| Crystal | Space group | Method | Cell volume per atom [Å3/atom] | expt. |
|---|---|---|---|---|
| KAgO | I4/mmm, No. 139 | PET-OMAD-S (machine-learned potential) | 22 | volume 22.40 Å³/atom (diffraction) |